Simulation summary

In the lab, MgAu (Pm-3m) shows a volume of 17.48 Å³/atom (diffraction). When B2 MgAu (space group Pm-3m) is calculated with PBEsol, the volume per atom is 17.3 Å^3/atom. As measured, In0.5Ga0.5N (alloy, wurtzite, P63mc) has a band gap of 1.75 eV (film, 295 K, optical absorption). When tetragonal ordered In0.5Ga0.5N (space group P-4m2) (-2.4% uniaxial deformation along [001]) is calculated with HSE06@PBE, the calculated lowest direct bandgap is 1.424 eV. We ran PBEsol on tetragonal ordered LiI0.5Cl0.5 (space group P4/mmm) and found that its largest normal-mode wavenumber at the simulation cell's Brillouin-zone center is 422.8 cm⁻¹. We ran PBE+D3(BJ) on Si2N2O (space group Cmc21) (at 8 GPa) and found that its hole effective mass (harmonic mean over directions) is 1.477 m_e. In the lab, Zr (P63/mmc) at ambient pressure shows a volume of 23.28 Å³/atom (diffraction). When alpha-zirconium (P = 1.5 GPa) is calculated with EAM (force field), the volume per atom is 23.1 Å^3/atom. We ran r2SCAN on trigonal cadmium metaphosphate (space group P-31m) and found that its average electron effective mass is 0.37 m_e. When trigonal RuMo (space group P-3m1) is calculated with PBEsol, the electronic density of states near the Fermi level (within about 0.2 eV) is 0.884 states/eV per atom, the average Fermi velocity is 4.419 10⁵ m/s, the polarization-averaged intraband plasma energy is 6.630 eV, the in-plane Drude plasma frequency is 7.266 eV, the directionally averaged resistivity–mean free path product is 6.378 10⁻¹⁶ Ω m² and the basal-plane resistivity scaling figure of merit (ρ0λ) is 5.311 10⁻¹⁶ Ω m². In experiments on unstrained LiF (Fm-3m), the volume is 8.17 Å³/atom (diffraction). We ran PBE on lithium fluoride (+0.5% uniaxial deformation along [001]) and found that its volume per atom is 8.5 Å^3/atom. We ran PET-OMat-S (machine-learned potential) on indium phosphide (+1% isotropic strain within the (111) plane) and found that its E_strain is 2.077 meV/atom and its ⟨σ∥⟩ (tension positive) is 1.236 GPa. When rhombohedral NiCuAl2 (space group R3m) is calculated with PBEsol, the bulk modulus K is 125 GPa. When zinc-blende beryllium sulfide is calculated with PBEsol, the hole effective mass (harmonic mean over directions) is 0.452 m_e. We ran r2SCAN on tetragonal potassium tetrabromoplatinate(II) (space group P4/mmm) (-1% isotropic strain within the (001) plane) and found that its average electron effective mass is 0.70 m_e.